First-principles data

Task: estimate the PBEsol result for U2SbN2 [I4/mmm].
Answer: lattice constant a 3.818 Å, c-axis lattice parameter 12.10 Å, ρ_calc 11.78 g cm⁻³, average nearest-neighbor distance ⟨dNN⟩ 2.439 Å and min. internuclear distance 2.226 Å
Measurements on U2SbN2 (I4/mmm) find a = 3.893, c = 12.319 Å (diffraction) and a density of 11.116 g/cm³ ((Na0.25Bi0.75)2O2Cl type, X-ray density).

Task: estimate the r²SCAN result for Ta3NbC [P-1, No. 2].
Answer: lattice constant a 3.197 Å, cell length b 5.125 Å and c-axis lattice parameter 9.883 Å